Simulation summary

- Ba2IrRhAs2F2 (space group P-4m2): PET-MAD-S 1.6 (machine-learned potential) atomic volume 20.5 Å^3/atom
- La2Pd4Pt2Ga (space group C2/m): r²SCAN atomic volume 19.1 Å^3/atom
- CaCu2Sn2 (space group I4/mmm): r²SCAN atomic volume 21.3 Å^3/atom
- ordered Sr0.5Ca1.5Si0.5Ge0.5 (space group P1): r²SCAN atomic volume 29.2 Å^3/atom
- Ti3IrNi3Si5 (space group R3m): PBEsol atomic volume 14.5 Å^3/atom
- Nb4Co3Ni3Ga2 (space group Pm): PBEsol atomic volume 12.9 Å^3/atom
- VMnCoPt (space group Pmmm): r²SCAN (remark: doubtful) atomic volume 13.4 Å^3/atom
- Cd4ZnS5 (space group I-4m2), -2.4% biaxial strain in the (001) plane: PET-MAD-S 1.6 (machine-learned potential) atomic volume 23.7 Å^3/atom
- thiourea (CH4N2S) (space group Pnma): LDA atomic volume 9.3 Å^3/atom; vs experimental value: volume = 11.27 Å³/atom (diffraction)
- sodium thioarsenate (space group Pmn2_1): HSE06 atomic volume 27.2 Å^3/atom
- Ti2W10Al3Cu (space group Fmm2), (001) plane strained biaxially by +4.5%: EAM (force field) atomic volume 17.7 Å^3/atom
- B-type Sc2O3 (space group C2/m), at 1.5 GPa: PET-OMat-S (machine-learned potential) atomic volume 11.3 Å^3/atom; vs experimental value: Sc2O3 (Ia-3) at ambient pressure: volume = 11.80 Å³/atom (diffraction)
- Zr4NbC3N2 (space group R-3m): r²SCAN atomic volume 12.3 Å^3/atom
- Mn3PtPdNi7 (space group Fmmm): PBEsol atomic volume 11.6 Å^3/atom
- RhCu (space group Pm-3m): PET-OMat-S (machine-learned potential) atomic volume 13.1 Å^3/atom
- HfVS4 (space group P-3m1): r2SCAN+D3(BJ)-ATM atomic volume 20.1 Å^3/atom